First-principles data

InAlGa2Sb4 [Pmm2]
functional: DFT-PBE
mean bond length at the Al site for 4-fold coordination: 2.703 angstrom

trigonal GeSi2C2Sn(11-20) surface [P3m1, #156], slab thickness = 3.5 Å
functional: DFT (LDA)
surface energy per unit area: 0.92 J m-2

cubic BN [F-43m, #216], point defect C_N, 1/27 substitution
functional: PBE+D3
remark: doubtful
net magnetic moment of the simulation cell (spin only): 0.449 Bohr magnetons
largest local spin magnetic moment μ_spin: 0.048 Bohr magnetons

orthorhombic SrPbSiGeO6 [Pmmm, #47]
functional: MACE-MPA-0 (machine-learned potential)
bulk elastic modulus: 161 GPa

cubic Y4PS3 [Pm-3m, #221]
functional: DFT-PBE
remark: doubtful
E_mix (ref. YS and YP, both Fm-3m): -44.38 meV per atom

rhombohedral ruthenium iridium silicide (RuIrSi4) [R-3m, #166], (11-20) surface, slab thickness = 8.0 Å
functional: DFT-PBE
work function: 4.78 eV

monoclinic SnSiGe4C6 [Cm, #8]
functional: GFN1-xTB (tight binding)
harmonic mean of the directional hole effective masses: 0.558 m0
E_mix (ref. SnSi5C6 and SnGe5C6, both Cm): -35.83 meV per atom

hexagonal W-Co compound WCo(11-20) surface [P-6m2, #187], slab thickness = 4.0 Å
functional: DFT-PBEsol
density of states within about 0.2 eV of the Fermi energy: 1.278 states/eV per atom
spin polarization near the Fermi level: -14.93 %
largest local spin magnetic moment μ_spin: 1.174 Bohr magnetons

tetragonal Mg4OF6 [P4_2/nmc, #137]
functional: DFT (LDA)
electron band mass: 0.46 m0

orthorhombic Cu-Zn compound Cu2Zn(001) surface [Cmcm, #63], slab thickness = 9.2 Å
functional: DFT-PBEsol
average nearest-neighbor distance ⟨dNN⟩: 2.519 angstrom
film thickness measured between the outermost atomic centers: 7.370 angstrom
shortest interatomic distance: 2.507 angstrom

monoclinic PtNiGeSi(010) surface [P2_1/m, #11], slab thickness = 7.2 Å
functional: DFT-PBEsol
density of states within about 0.2 eV of the Fermi energy: 0.554 states/eV per atom

titanium silicide (TiSi), (100) surface slab, ≈11 Å thick, Ti → Nb substitution at the outermost Ti sites
functional: DFT-PBEsol
density of states within about 0.2 eV of the Fermi energy: 0.602 states/eV per atom

rhombohedral ordered InSe0.5S0.5 [R3m, #160]
functional: DFT-r2SCAN
calculated VBM–CBM gap: 0.91 eV

InI [Cmcm], (100) surface, 9.5 Å film
functional: DFT-PBEsol
IP: 4.99 eV

orthorhombic ordered Ga0.25Al0.75N [C222, #21], neutral point defect V_Ga, 32-atom supercell under -2.4% (110) biaxial strain ({100} of the parent cubic lattice), pure-element chemical potentials
functional: DFT (LDA)
remark: doubtful: it includes the strain energy of another functional's geometry
formation energy E_f: 8.06 eV

rhombohedral scandium tantalum carbide (ScTaC2) [R-3m, #166]
functional: PET-OMAD-S (machine-learned potential)
min. optical phonon freq. at Γ (imag. as negative): 192.9 cm^-1

orthorhombic scandium tantalum boride (ScTaB2) [Pmn2_1, #31], (100) surface, slab thickness = 7.8 Å
functional: DFT-PBEsol
surface energy per unit area: 2.90 J m-2

tungsten sulfide (WS2), point defect As_S in a sheet, As doping level: 12.5%
functional: RPBE
work function: 5.60 eV

zinc blende AlSb(110) surface, slab thickness = 19.8 Å
functional: PW91
IP: 4.82 eV
observed: ionisation energy = 5.22 eV ((110) face)

trigonal Hf2P2S [P-3m1, #164]
functional: HSE06@PBE
calculated smallest valence-to-conduction band gap at the same k-point: 1.207 eV

cubic copper silver iodide (CuAg3I4) [P-43m, #215]
functional: WC
bulk elastic modulus: 41 GPa

orthorhombic SiP2 [Pbam, #55]
functional: PBE+D3(BJ)
lattice constant a: 9.452 angstrom
b-axis lattice constant: 13.87 angstrom
cell parameter along the c axis: 3.446 angstrom
observed: a = 10.08, b = 13.98, c = 3.436 Å (on the paper's own axes)

CuSnO2 [P4mm], sheet, 2 layers
functional: rev-vdW-DF2
remark: doubtful
density of states within about 0.2 eV of the Fermi energy: 0.280 states/eV per atom

1T'-TaTe2
functional: PBE+D3(BJ)
density of states within about 0.4 eV of the Fermi energy: 0.377 states/eV per atom